LDA run on Ga4P2AsSb [P-42m] (remark: without LO-TO splitting) finished: highest phonon wavenumber at q = 0 (without LO–TO splitting) = 342 cm-1
PBE run on Rb5CuSe3 [P-62m] (remark: without LO-TO splitting) finished: highest phonon wavenumber at q = 0 (without LO–TO splitting) = 166 cm-1
PBE run on Cd2BeS2Se [P3m1] (remark: without LO-TO splitting) finished: highest phonon wavenumber at q = 0 (without LO–TO splitting) = 589 cm-1
r²SCAN run on ScTiN2 [P4/mmm], at 5 GPa (remark: without LO-TO splitting) finished: highest phonon wavenumber at q = 0 (without LO–TO splitting) = 619 cm-1
PET-OMat-S (machine-learned potential) run on CsCl-type BePd (remark: without LO-TO splitting) finished: highest phonon wavenumber at q = 0 (without LO–TO splitting) = 361 cm-1
MACE-MPA-0 (machine-learned potential) run on Mn8CN [Fm-3m] (remark: without LO-TO splitting) finished: highest phonon wavenumber at q = 0 (without LO–TO splitting) = 667 cm-1
MACE-MPA-0 (machine-learned potential) run on GeZrSi2O8 [I-4m2] (remark: without LO-TO splitting) finished: highest phonon wavenumber at q = 0 (without LO–TO splitting) = 1042 cm-1
LDA run on gallium arsenide [P63/mmc] (remark: without LO-TO splitting) finished: highest phonon wavenumber at q = 0 (without LO–TO splitting) = 333 cm-1 [measured: GaAs (F-43m): highest zone-centre phonon = 269 cm⁻¹ (far-infrared ellipsometry)]
PBE run on α-zirconium [P63/mmc], (10-10) in-plane biaxial strain of -3% (remark: without LO-TO splitting) finished: highest phonon wavenumber at q = 0 (without LO–TO splitting) = 169 cm-1
SevenNet-l3i5 (machine-learned potential) run on Fe2AsBr [P-6m2] (remark: without LO-TO splitting) finished: highest phonon wavenumber at q = 0 (without LO–TO splitting) = 324 cm-1
PBE+D3(BJ) run on PbCdI4 [P3m1], (0001) in-plane biaxial strain of +3.6% (remark: without LO-TO splitting) finished: highest phonon wavenumber at q = 0 (without LO–TO splitting) = 126 cm-1
r2SCAN+D3(BJ) run on aluminum nitride, (0001) in-plane biaxial strain of +1.5% (remark: without LO-TO splitting) finished: highest phonon wavenumber at q = 0 (without LO–TO splitting) = 735 cm-1 [measured: AlN (F-43m): highest zone-centre phonon = 646 cm⁻¹ (film, infrared spectroscopic ellipsometry)]
vdW-DF run on loellingite iron diarsenide (remark: without LO-TO splitting) finished: highest phonon wavenumber at q = 0 (without LO–TO splitting) = 294 cm-1
MACE-MPA-0 (machine-learned potential) run on ThAl2C [R-3m] (remark: without LO-TO splitting) finished: highest phonon wavenumber at q = 0 (without LO–TO splitting) = 1013 cm-1
PET-MAD-S 1.6 (machine-learned potential) run on Li2AgSn [Fm-3m] (remark: without LO-TO splitting) finished: highest phonon wavenumber at q = 0 (without LO–TO splitting) = 344 cm-1
MACE-MPA-0 (machine-learned potential) run on calcium selenate [P6222] (remark: without LO-TO splitting) finished: highest phonon wavenumber at q = 0 (without LO–TO splitting) = 849 cm-1
MACE-MPA-0 (machine-learned potential) run on TiNbN2 [C2/m] (remark: without LO-TO splitting) finished: highest phonon wavenumber at q = 0 (without LO–TO splitting) = 545 cm-1
PET-MAD-S 1.6 (machine-learned potential) run on YCoGa5 [P4/mmm] (remark: without LO-TO splitting) finished: highest phonon wavenumber at q = 0 (without LO–TO splitting) = 249 cm-1
MACE-MPA-0 (machine-learned potential) run on rock-salt indium nitride [Fm-3m] (remark: without LO-TO splitting) finished: highest phonon wavenumber at q = 0 (without LO–TO splitting) = 212 cm-1 [measured: InN (F-43m): highest zone-centre phonon = 457 cm⁻¹ (film, Raman scattering)]
PET-MAD-S 1.6 (machine-learned potential) run on B1 zirconium nitride, (001) in-plane biaxial strain of +2%, no out-of-plane cell relaxation (remark: without LO-TO splitting) finished: highest phonon wavenumber at q = 0 (without LO–TO splitting) = 472 cm-1
PBEsol run on TaNbP2 [P-6m2] (remark: without LO-TO splitting) finished: highest phonon wavenumber at q = 0 (without LO–TO splitting) = 405 cm-1
PET-OMat-S (machine-learned potential) run on GeSi3 [P3m1], (0001) in-plane biaxial strain of -2.4% (remark: without LO-TO splitting) finished: highest phonon wavenumber at q = 0 (without LO–TO splitting) = 505 cm-1 [measured: Si0.75Ge0.25 (diamond-type random alloy, Fd-3m): highest zone-centre phonon = 502 cm⁻¹ (film, 300 K, Raman scattering)]
SevenNet-l3i5 (machine-learned potential) run on HfSnGe2O8 [Cmm2] (remark: without LO-TO splitting) finished: highest phonon wavenumber at q = 0 (without LO–TO splitting) = 786 cm-1
LDA run on CsCl-type YZn, (111) in-plane biaxial strain of -1% (remark: without LO-TO splitting) finished: highest phonon wavenumber at q = 0 (without LO–TO splitting) = 159 cm-1
PBE run on GaAl2N3 [Immm], +2% biaxial strain in the (001) plane (remark: without LO-TO splitting) finished: highest phonon wavenumber at q = 0 (without LO–TO splitting) = 611 cm-1
PBE run on hexagonal lanthanum chloride, (0001) in-plane biaxial strain of -1.6% (remark: without LO-TO splitting) finished: highest phonon wavenumber at q = 0 (without LO–TO splitting) = 246 cm-1 [measured: unstrained LaCl3 (P63/m): highest zone-centre phonon = 217 cm⁻¹ (Raman scattering)]
MACE-MPA-0 (machine-learned potential) run on GdGa2AlO6 [R3] (remark: without LO-TO splitting) finished: highest phonon wavenumber at q = 0 (without LO–TO splitting) = 656 cm-1
PET-OMat-S (machine-learned potential) run on Ti4SiPd [P-6m2] (remark: without LO-TO splitting) finished: highest phonon wavenumber at q = 0 (without LO–TO splitting) = 341 cm-1
LDA run on chalcopyrite silver aluminum telluride, uniaxial strain ε = +3% along [100] (remark: without LO-TO splitting) finished: highest phonon wavenumber at q = 0 (without LO–TO splitting) = 313 cm-1
Stillinger-Weber (force field) run on WMoTe4, nanosheet, under an in-plane biaxial strain of +0.8% (remark: without LO-TO splitting) finished: highest phonon wavenumber at q = 0 (without LO–TO splitting) = 315 cm-1
MACE-MPA-0 (machine-learned potential) run on NbO [Pm-3m] (remark: without LO-TO splitting) finished: highest phonon wavenumber at q = 0 (without LO–TO splitting) = 449 cm-1
PET-OMat-S (machine-learned potential) run on CoCu2 [P-3m1] (remark: without LO-TO splitting) finished: highest phonon wavenumber at q = 0 (without LO–TO splitting) = 243 cm-1